AgO6SbTe in Pna21
functional: DFT-r2SCAN
enthalpy of formation: -1.1 eV per atom

CuOTl in P41
functional: r²SCAN+U
net magnetization: 0.0 Bohr magnetons per atom

BeLiSb in R3m
functional: HSE06 with spin-orbit coupling where it matters
electron effective mass: 0.38 m_e

Mg3NiO4 in Pm-3m
functional: r²SCAN+U, with HSE06's ε∞
static ε_r: 10

CuGaSTe in Cc
functional: DFT-HSE06
calculated electronic band gap: 1.6 eV

AlGaO3 in Pna21
functional: DFT-HSE06
calculated smallest direct gap: 5.27 eV
experiment: AlGaO3 (alloy, R-3c): band gap 6.45 eV (film, XPS energy-loss onset)

Pb3MoO6 in C2/c
functional: Meep, on r²SCAN with the gap of HSE06
wire grid polariser extinction ratio (ER) at 193 nm: 38.5 dB
WGP transmittance T at λ = 193 nm: 27 %

Pb4SrTe5 in I4/m, (130)-oriented surface
functional: r²SCAN+rVV10
surface energy: 0.3 J/m^2